DFT results

PET-OMat-S (machine-learned potential) gives monoclinic Ni₇Li₃ [C2/m] a volume of 10.8 Å³/atom.
When AgBiS2 (P-3m1) is measured, the volume is 22.79 Å³/atom (diffraction). PBEsol predicts that rhombohedral AgBiS₂ [R3m] has a volume of 26.0 Å³/atom.